SnSi₂Ge₃ in P3m1, at 3 GPa / PET-MAD-S 1.6 (machine-learned potential) / volume per atom 22.8 Å3/atom
NaAlTe₂ in I4/mcm, -1% biaxial strain in the (001) plane / DFT-PBEsol / volume per atom 27.5 Å3/atom
GeMnO3 in R-3 / rev-vdW-DF2 / volume per atom 13.1 Å3/atom [measured: GeMnO3 (Pbca): volume = 12.07 Å³/atom (diffraction)]
ordered Ta₀.₅Nb₀.₅N in Amm2, Amm2 order with 58% unlike pairs / DFT-PBEsol / volume per atom 10.6 Å3/atom